First-principles data

## Ca5Sb2Te2 (Cmce)
r2SCANh results
computed band gap E<sub>g</sub>: 1.53 eV

## Sm5Tl4 (I4/mmm)
r²SCAN results
remark: 4f moments left out; the magnetic order is undecided
maximum local moment m<sub>max</sub>: 0.33 μB
saturation magnetic polarisation J<sub>s</sub>: 0.10 T
abs(P(E<sub>F</sub>)): 39 %
energy of the lowest non-ferromagnetic order relative to the ferromagnetic state: 3 meV per magnetic atom

## Pd6B (C2/c), (101) surface
GGA-PBEsol results
electron work function: 5.21 eV

## 2H-Se<sub>2</sub>W
r2SCAN+D4 results
computed band gap E<sub>g</sub>: 1.17 eV
experiment: band gap 1.2 eV (layer-type)

## HfNi2Si3 (I4/mmm), (114) surface, no spin
r²SCAN results
electron work function: 4.46 eV

## HfIrCu (Cmcm)
r²SCAN results
computed band gap E<sub>g</sub>: 0.00 eV

## Mo<sub>4</sub>N<sub>3</sub> (Imm2), isolated Zr solute atom
r²SCAN results
Zr solution enthalpy: -1.72 eV
enthalpy of solution of Zr at saturation: 1.23 eV
V(cell with one Zr solute) − V(pristine cell): 4.7 Å^3

## O<sub>3</sub>W (P2<sub>1</sub>/c), (0 0 1)-oriented surface
r²SCAN results
specific surface energy: 0.42 J/m²

## CdTe<sub>2</sub>Zn (I-42d), As atom occupying a Te lattice site (As<sub>Te</sub>)
a hydrogen-like model (on r2SCAN+rVV10's band mass) results
remark: a hydrogen-like estimate
trap depth of the deepest defect level, relative to the nearest band edge: 0.05 eV
ionisation energy of the As acceptor (E<sub>A</sub> − E<sub>VBM</sub>): 0.05 eV

## Sr3MoO6 (R-3)
r2SCAN+rVV10 results
formation enthalpy: -2.90 eV/atom

## hexagonal Ni<sub>3</sub>Sn, (0001)-oriented surface, no spin
GGA-PBEsol results
specific surface energy: 1.68 J/m²

## sillenite-type Bi12AlO20(111) surface
r²SCAN results
specific surface energy: 0.45 J/m²

## Mo<sub>4</sub>Nb<sub>5</sub>Ti<sub>2</sub> (C2/m)
r²SCAN results
formation enthalpy: -0.07 eV/atom

## PrCr2Si2C (P4/mmm)
r2SCAN+rVV10 results
remark: 4f moments left out
net spin moment: 0.00 Bohr magnetons per atom

## Sc4In2O9 (P-3c1), (01-12) surface
HSE06, as a correction to r2SCAN results
electron affinity χ calculated with HSE06: 1.29 eV
HSE06 E<sub>vac</sub> − E<sub>VBM</sub> at the most stable surface: 6.76 eV

## AgAsO<sub>3</sub> (R-3)
HSE06 with spin-orbit coupling where it matters, at 300 K results
density of states effective mass for electrons m<sub>de</sub> with the HSE06 hybrid functional: 0.30 m_e

## Cu2ZnSiSeS3 (Pc)
r2SCAN+rVV10 results
density: 4.45 g/cm³
E<sub>hull</sub> (compound itself excluded from the hull): 11 meV/atom
atomization energy per atom: 3.95 eV/atom

## La<sub>12</sub>MgNi<sub>6</sub> (Im-3)
r²SCAN results
bulk modulus: 37 GPa

## AsK<sub>3</sub>Se<sub>3</sub> (P2<sub>1</sub>3)
r²SCAN results
high-frequency dielectric constant ε<sub>∞</sub> (r2SCAN): 3.85

## O<sub>15</sub>Pb<sub>5</sub>Ti<sub>4</sub>Zr (Cmm2)
HSE06 results
formation enthalpy: -2.40 eV/atom

## eulytine-type Bi<sub>4</sub>Ge<sub>3</sub>O<sub>12</sub>
HSE06 results
atomic volume: 15.7 Å3/atom
experiment: volume 15.22 Å³/atom (diffraction)

## O<sub>7</sub>Sr<sub>3</sub>Zr<sub>2</sub> (I4/mmm)
r2SCAN+rVV10 results
density: 5.20 g/cm³
atomization energy per atom: 6.66 eV/atom

## Ge<sub>2</sub>Sb<sub>2</sub>Se<sub>5</sub> (P-3m1), compare: mixture
BEEF-vdW against the same mixture relaxed again results
remark: relaxed again to a volume 10% larger than its try's
BEEF-vdW decomposition energy ΔE<sub>d</sub> (compound minus competing-phase mixture): 23 meV/atom

## FeAsSe (P21/c)
HSE06 results
computed smallest direct gap: 1.30 eV
computed band gap with SOC: 1.13 eV
experiment: band gap 0.6 eV (arsenopyrite type, ceramic, thermal gap, from data at 600-900 K, resistivity versus temperature), band gap 0.6 eV (arsenopyrite type, ceramic, thermal gap, from resistivity at 600-900 K, resistivity vs temperature)

## AgSbTe (Pnma)
r2SCAN+rVV10 results
density: 6.06 g/cm³
E<sub>hull</sub> (compound itself excluded from the hull): 64 meV/atom
atomization energy per atom: 2.84 eV/atom
electronic density of states at the Fermi level N(E<sub>F</sub>): 0.08 per eV per atom

## Al<sub>2</sub>Cu<sub>2</sub>Se<sub>3</sub>Te (C2)
r2SCAN+rVV10 results
net spin moment: 0.00 Bohr magnetons per atom

## Nb<sub>8</sub>O<sub>14</sub>Sr (Pbam)
r2SCAN, harmonic results
lowest Γ-point optical phonon frequency (r2SCAN, negative if imaginary): 43 cm⁻¹
r2SCAN maximum zone-center phonon frequency without the nonanalytic correction: 749 cm⁻¹
r2SCAN minimum phonon frequency ω<sub>min</sub> over cell-doubling modes (< 0 if imaginary): 44 cm⁻¹
largest imaginary phonon frequency (r2SCAN, given as negative, 0 if none): 0 cm⁻¹
highest r2SCAN phonon frequency: 760 cm⁻¹
r²SCAN mean phonon frequency: 350 cm⁻¹

## O<sub>4</sub>WZr (P-1)
r2SCAN+rVV10 results
atomic volume: 11.6 Å3/atom

## La<sub>4</sub>SSe<sub>7</sub> (P1)
r2SCAN+D4 results
shear modulus μ: 38 GPa
elastic modulus (E): 96 GPa

## Pt6Si5 (P21/m)
r2SCAN+rVV10 results
net spin moment: 0.00 Bohr magnetons per atom

## Ga<sub>2</sub>O<sub>6</sub>Sr<sub>3</sub> (P2<sub>1</sub>/c)
HSE06 results
formation enthalpy: -2.46 eV/atom

## MoW<sub>7</sub> (Im-3m), (1 1 0)-oriented surface
RPBE results
E<sub>ad</sub> of O using RPBE: -1.64 eV
E<sub>ad</sub> of C using RPBE: 0.95 eV
carbon adsorption energy minus oxygen adsorption energy calculated with the RPBE functional: 2.59 eV